Computed values

[r²SCAN] KLiTe (P4/nmm): average volume per atom = 30.1 Å3/atom [experiment: volume 30.12 Å³/atom (diffraction)]